[PBEsol] FeLiP (P4/nmm) (remark: doubtful): lattice constant c = 5.867 angstrom; vs experiment: c = 6.041 Å (single crystal)
[PBE+D3(BJ)] BiSbSTe2 (R3m), +1% biaxial strain in the (0001) plane (remark: doubtful: the k-mesh, or the interpolation on it, may be too coarse): lattice constant c = 28.86 angstrom